First-principles data

CaOsSi2 (space group Cmcm) was studied in DFT-r2SCAN, where its V/N equals 18.4 Å³/atom.
Within DFT-r2SCAN, B20 PdGa is found to have a V/N of 14.8 Å³/atom. Experimentally, it has a volume of 14.68 Å³/atom (295 K, diffraction).